Simulation summary

Calculations on RuSi (space group Pnma) with DFT-PBEsol yield a density of states within about 0.2 eV of the Fermi level of 0.690 states/eV per atom.
In experiments on Ir (Fm-3m), the volume is 14.15 Å³/atom (diffraction). Calculations on hcp Ir (space group P63/mmc) with SevenNet-l3i5 (machine-learned potential) yield a volume of 14.5 Å³/atom.